{"compound": "ordered Al0.75In0.25Te0.25Se0.375S0.375", "space_group": "P3m1", "method": "PBE+D3(BJ)+SOC", "energy of mixing from In8Te2Se3S3 and Al8Te2Se3S3 in the P3m1 structure [meV/atom]": 24.59}
{"compound": "MoReS2Se2", "space_group": "P1", "system": "neutral Se vacancy (site 4 of 4), 24-atom cell, from the pure elements", "method": "rev-vdW-DF2", "remark": "doubtful: it includes the strain energy of another functional's geometry", "formation energy [eV]": 1.39}
{"compound": "CdI2-type HfS2", "system": "atomically thin sheet, 5L", "method": "PBE+D3(BJ)", "electron affinity [eV]": 5.23}
{"compound": "ZnTe", "space_group": "F-43m", "system": "(110) surface, 4.3 Å film", "method": "HSE06", "ionization energy [eV]": 5.84, "measured": "ionisation energy = 5.76 eV ((110) face)"}
{"compound": "PdNiGeSi", "space_group": "Pmc21", "method": "PBE", "formation energy [eV/atom]": -0.41}
{"compound": "AuAl", "system": "(001) thin film, ~12 Å thick, outermost Al replaced by Ge", "method": "PBEsol", "density of states within about 0.2 eV of the Fermi level [states/eV per atom]": 0.315}
{"compound": "NiCoO2", "space_group": "R-3m", "system": "(11-20) facet, film 7.0 angstroms in thickness", "method": "PET-OMat-S (machine-learned potential)", "surface energy [J/m2]": 0.91}
{"compound": "Hf2CN", "space_group": "R-3m", "system": "neutral C vacancy, 28-atom cell", "method": "PBE", "density of states within about 0.4 eV of the Fermi level [states/eV per atom]": 0.251}
{"compound": "Fe2CoNi", "space_group": "Imm2", "method": "PET-OMat-S (machine-learned potential)", "shear modulus (Hill average) [GPa]": 43.17, "Young's modulus (Hill average) [GPa]": 117.9, "Poisson's ratio (Hill average)": 0.366, "longitudinal speed of sound in a polycrystal [km/s]": 4.906, "transverse speed of sound in a polycrystal [km/s]": 2.258, "elastic Debye temperature [K]": 338.1}
{"compound": "InGaTe2", "system": "Ge substituting for Ga in a sheet, 11.1% Ge", "method": "PBEsol", "remark": "doubtful", "work function [eV]": 4.49}
{"compound": "ordered W0.75Mo0.25", "space_group": "Cmmm", "system": "(010) facet, film 6.7 angstroms in thickness", "method": "r²SCAN+SOC", "surface energy [J/m2]": 3.50}
{"compound": "CdAl2O4", "space_group": "I41/amd", "system": "Tl substituting for Cd, 1 in 4", "method": "r²SCAN+D3(BJ)", "remark": "doubtful", "net spin moment of the cell [μB]": 0.375, "largest spin moment on one atom [μB]": 0.101}
{"compound": "Co2C", "space_group": "Pnnm", "system": "(001) facet, film 4.2 angstroms in thickness", "method": "PBE", "work function [eV]": 5.06}
{"compound": "Li2Be2GeS", "space_group": "P4mm", "system": "neutral vacant Ge site, 24-atom supercell", "method": "HSE06", "calculated gap between filled and empty levels [eV]": 0.000}
{"compound": "vacancy-ordered double perovskite Rb2PdCl6", "system": "(111) facet, film 5.7 angstroms in thickness", "method": "HSEsol", "calculated band gap [eV]": 2.72}
{"compound": "monoclinic ZrO2", "space_group": "P21/c", "system": "(010) facet, film 7.8 angstroms in thickness", "method": "PBE", "electron affinity [eV]": 0.96, "measured": "ZrO2 (phase not stated): electron affinity = 2.5 eV"}